DFT results

Calculations on TeP2O6ClF (P3) with DD-PBE0 yield a theoretical E_gap of 6.47 eV.
With r2SCAN, we obtain for the (0001) surface of MgPd4Sn2 (R-3m) (14.5 Å film) a theoretical E_gap of 0.00 eV.
Calculations on the trigonal Zr4CN3(11-20) surface (P-3m1) (6.4 Å thick layer) with HISS yield a theoretical E_gap of 0.00 eV.
Calculations on the tetragonal La6ZnIn(100) surface (I4/mmm) (5.3 Å thick layer) with PBEsol yield a theoretical E_gap of 0.00 eV.
With SCAN, we obtain for the tetragonal RbLiSe(100) surface (P4/nmm) (20.5 Å thick layer) a theoretical E_gap of 2.72 eV.
With r2SCAN, we obtain for the orthorhombic Ti2Pd3(010) surface (Cmcm) (4.7 Å thick layer) a theoretical E_gap of 0.00 eV.
With HSE06, we obtain for RuOsPO5 (C2/c) a theoretical E_gap of 0.00 eV.
With PBEsol, we obtain for monoclinic TiO2 (C2/c) a theoretical E_gap of 3.41 eV. Experiment gives TiO2 (phase not stated) a band gap of 3.0 eV (bulk).
Calculations on tetragonal Cd2HgSSe2 (I-4m2) with PBEsol yield a theoretical E_gap of 0.00 eV.
With TASK, we obtain for the orthorhombic SnO2(100) surface (Pnma) (9.2 Å thick layer) a theoretical E_gap of 1.51 eV. Experiment gives bulk SnO2 (P42/mnm) a band gap of 3.6 eV (300 K, optical).
Calculations on the tetragonal Hf5MoFe4(110) surface (P4/mmm) (6.6 Å thick layer) with HSE06 yield a theoretical E_gap of 0.00 eV.
Calculations on monoclinic SbIn3S6 (P2_1/m) with r²SCANh yield a theoretical E_gap of 2.41 eV.